Simulation summary

r²SCAN+rVV10 predicts that the (110) surface of Ag2CdGeSe4 in I-4 (remark: perhaps lowered by a distortion) has a surface energy γ of 0.52 J/m². r²SCAN gives Mg₂₆O₂₅ in P4/mmm a crystal elongation from the Wulff construction of 1, a flatness of the equilibrium crystal habit of 2.05, a surface area fraction of the dominant form on the equilibrium crystal shape of 51 %, a mean surface energy of the equilibrium morphology of 0.78 J/m², a formation energy of a 5 nm nanoparticle of -2.819 eV atom⁻¹ and a sphericity of the Wulff shape of 0.76. r²SCAN+rVV10 predicts that Ga3GeTe2 in R3m has an enthalpy of formation of -0.21 eV atom⁻¹. r²SCAN+rVV10 gives the (111) surface of TiTe4 in P4/mcc a vacuum work function of 4.77 eV. r²SCAN+rVV10 predicts that Cu₁₁Cd₆Sn₅RuSiTe₁₈Se₆ in P1 has a ρ of 6.00 g/cm3, an E_hull (compound itself excluded from the hull) of 89 meV/atom, a cohesive energy (E_coh) of 3.23 eV atom⁻¹ and a N(E_F) of 0.00 per eV per atom. r²SCAN gives FeNiPt in Pnma an enthalpy of formation of -0.23 eV atom⁻¹. r²SCAN gives Zr₃N₄ in C2/c a volume of 13.6 Å^3/atom. Experiment gives Zr3N4 (I-43d) a volume of 10.94 Å³/atom (diffraction). HSE gives KCuHfSe3 in Pnma a calculated E_gap of 1.16 eV. In the lab, KCuHfSe3 (P21/m) shows a band gap of 1.3 eV (powder, diffuse reflectance). r²SCAN gives YPtAsO₆ in P3̄1c a magnetization M of 0.00 μB per atom. r²SCAN predicts that BaCuAl₃Si₃O₁₂ in P3̄ has a magnetization M of 0.00 μB per atom. r²SCAN predicts that ScTaGe in Pnma has a mean E_vac for a set of vacancies of 2.55 eV. HSE predicts that CuGeTeO6 in C2 has a calculated E_gap of 3.63 eV. r²SCANh predicts that Ag15Al16Se24S8Br in P1 has a magnetization M of 0.00 μB per atom. r²SCAN gives CsCa₃Nb₈O₁₆ in P2/c a ρ of 5.51 g/cm3, an E_hull (compound itself excluded from the hull) of 16 meV/atom, a cohesive energy (E_coh) of 6.54 eV atom⁻¹ and a N(E_F) of 0.08 per eV per atom. r²SCAN+rVV10 gives VGaAl₂ in I4/mmm a calculated E_gap of 0.00 eV. r²SCAN+rVV10 predicts that ordered W₀.₆Mo₀.₄O₃ in P2₁/m has a calculated E_gap of 1.71 eV. r²SCAN+rVV10 gives TlScS2 in R-3m a volume of 22.9 Å^3/atom. r²SCAN+rVV10, from the elastic constants predicts that BaIr₄Bi₁₂ in Im3̄ has a polycrystalline P-wave velocity V_P of 3.40 km/s, a S-wave velocity V_S of the polycrystalline aggregate of 1.82 km/s and a Θ_D (elastic) of 198 K. r²SCAN gives Al₂SiO₅ in C2/m an enthalpy of formation of -3.00 eV atom⁻¹. Measurements on Al2SiO5 (Pnma) find a formation enthalpy of -2590 kJ/mol (298.15 K, solution calorimetry and heat capacities). HSE predicts that ThRh₂Ge₂ in I4/mmm has an enthalpy of formation of -1.09 eV atom⁻¹. r²SCAN+U gives BeNiAl₄O₈(011̄2) surface in R3̄m a surface energy γ of 2.14 J/m². HSE predicts that Zn₂SnSiN₄ in Pmn2₁ has an assured conduction-band density of states effective mass at the HSE06 level of 0.25 m₀ and a smallest HSE06 direct gap between the first and second conduction bands near the band edge (up to 5 eV) of 1.95 eV. r²SCAN gives NaAgMoO₄ in Imma a calculated E_gap of 2.63 eV. r²SCAN+U, scaled to measurement predicts that MgGeO₃ ilmenite has an E_em(Mn²⁺) from r²SCAN+U of 1.82 eV. r²SCAN+rVV10 predicts that CsCu4As2 in R-3m has a shear modulus of 22 GPa and a modulus of elasticity of 58 GPa. r²SCAN+U predicts that Bi₂NiO₆ in P4₂/mnm has a shear modulus of 67 GPa and a modulus of elasticity of 175 GPa. r²SCAN gives Cu4S3 in R-3m a magnetization M of 0.00 μB per atom. r²SCAN gives Zr₄NbHgCdTlB₈ in P31m a ρ of 8.33 g/cm3, an E_hull (compound itself excluded from the hull) of 70 meV/atom, a cohesive energy (E_coh) of 5.90 eV atom⁻¹ and a N(E_F) of 0.21 per eV per atom. r²SCAN gives La₂Y₃Ge₃(101̄1) surface in P6₃/mcm a surface energy γ of 1.06 J/m². RPBE gives cubic Cu₃As(110) surface an E_ads of CO (RPBE) of -0.90 eV. HSE predicts that WSi₂P₄ in P6₃/mmc has a calculated minimum direct band gap of 1.10 eV. r²SCAN predicts that LaSc(BO₃)₂ in P1̄ has a magnetization M of 0.00 μB per atom.